Computed values

## Th3SnC (#221)
DFT-r2SCAN results
average volume per atom: 26.1 Å^3/atom

## Cs2PdCl2F4 (#139)
DFT-r2SCAN results
frequency of the highest optical mode at q = 0 neglecting LO–TO splitting: 569 1/cm
strongest Raman mode frequency: 296 1/cm
Raman scattering efficiency of the strongest peak above 50 cm⁻¹: 1628.8 10⁻⁹ per cm and steradian
total Raman efficiency S_tot for shifts above 50 cm⁻¹ without LO lines: 2368.1 10⁻⁹ per cm and steradian
integrated intensity of the strongest Raman peak relative to the total above 50 cm⁻¹ (LO modes excluded): 69 %

## NaYBr4 (#13)
DFT-r2SCAN results
average volume per atom: 32.5 Å^3/atom

## Tl2Mg3Cl6 (#164)
r2SCAN+rVV10 results
average volume per atom: 24.3 Å^3/atom

## Li4UO5 (#87)
r2SCAN+rVV10 results
magnetization M: 0.00 Bohr magnetons per atom

## KNaNb2N4 (#82), temperature: 300, bands: hse06, carriers: holes, doping: 19
strained cells' stresses (r2SCAN) results
longitudinal modulus M passed to AMSET: 99 GPa

## KAuBr3 (#12)
an independent-particle absorption spectrum (r2SCAN+rVV10, shifted to HSE06's gap) results
remark: on HSE06's gap
birefringence (λ = 589 nm): 0.953
index of refraction n for 589 nm light: 1.47

## Rh2ZnIn (#225)
DFT-PBEsol results
electrical resistivity of a square nanowire 8 nm wide at 300 K: 21.7 μΩ·cm

## Zn6Bi (#147)
DFT-r2SCAN results
calculated E_gap: 0.00 eV

## 2H-MoS2 (P63/mmc)
the Wannier-Mott model (on r2SCAN's masses and permittivity) results
a_exc (Wannier-Mott): 12.9 Å
excitonic binding energy E_B from the Mott–Wannier model: 0.052 eV

## Rb2HgSnS4 (#121)
DFT-r2SCAN results
density: 4.58 g/cm³
E_coh: 3.01 eV atom⁻¹

## PbY2Te4 (#10)
r2SCAN+rVV10 results
magnetization M: 0.00 Bohr magnetons per atom

## Au2Cd (Immm)
DFT-PBEsol results
calculated E_gap: 0.00 eV

## LiSr2ReO6 (#87), gap: HSE06
the Bethe-Salpeter equation (on r2SCAN's bands) results
BSE binding energy of the lowest singlet exciton: 1.134 eV
energy of the first bright exciton relative to the lowest singlet exciton: 523 meV
total oscillator strength density of the lowest-lying bright exciton: 0.33 per nm³
oscillator strength f of the lowest-energy bright exciton, maximized over light polarization: 1.0 per nm³
energy of the lowest singlet exciton relative to the lowest triplet: 475.0 meV

## ScAu2 (#139), wavelength: 633, thickness: 10
PBE, for the best-conducting or the mean polarisation results
energy of the first plasmon for the polarisation of highest conductivity or averaged over polarisations: 10.71 eV

## LiBaAuSnAs (#129)
DFT-PBE results
density: 7.21 g/cm³
energy relative to competing phases: -7 meV atom⁻¹
E_coh: 3.29 eV atom⁻¹
D(E_F): 0.35 per eV per atom

## ZnTe (F-43m), carriers: holes
PBEsol, with the gap widened to HSE06's results
high-frequency dielectric constant with the band gap corrected to the HSE06 value: 7.5
static relative permittivity ε_r with the bandgap opened to match HSE06: 10.2

## YRh5 (#191)
DFT-r2SCAN results
frequency of the highest optical mode at q = 0 neglecting LO–TO splitting: 274 1/cm
frequency of the lowest-lying optical mode: -38 1/cm

## AgSnF7 (#8)
r2SCAN with independent particles and HSE06's gap results
ε_∞ (IPA): 2.76
spread in the absorption edge across light polarizations: 0.07 eV
maximum theoretical power conversion efficiency (PCE) of a solar absorber layer 500 nm thick: 10.0 %
optical absorption coefficient α at 589 nm: 0.00 per μm

## MgRh6BeP3 (#187)
DFT-PBEsol results
Allen–Dynes logarithmic average frequency: 17.3 meV
λ⟨ω²⟩: 184 meV²

## ErSc3O6 (#146)
DFT-r2SCAN results
average volume per atom: 12.2 Å^3/atom

## L12 TiPd3 (Pm-3m)
r2SCAN, for the best-conducting or the mean polarisation results
remark: above a zero of ε1 at 0.38 eV that is too damped to count
energy of the first plasmon for the polarisation of highest conductivity or averaged over polarisations: 9.15 eV

## LuAlO3 (Pnma), temperature: 300
Boltzmann equation in r2SCAN results
r2SCAN direction-averaged lattice thermal conductivity κ_L at 300 K: 11.2 W/(m·K)
lowest directional κ_L at 300 K (r2SCAN, phonon BTE): 10.52 W/(m·K)
anisotropy factor κ_lat(max)/κ_lat(min) at T = 300 K from the BTE with the r2SCAN meta-GGA: 1.12
mean relative phonon linewidth at 300 K (BTE, r2SCAN): 1.4 %
fraction of the phonon thermal conductivity carried by interband tunneling at 300 K (r2SCAN BTE): 5 %
measured: thermal conductivity = 11 W/(m K) (perovskite, single crystal, undoped, approximate literature average)

## wurtzite indium antimonide
HSE06+D3 results
average volume per atom: 33.4 Å^3/atom
measured: InSb (F-43m): volume = 33.98 Å³/atom (diffraction)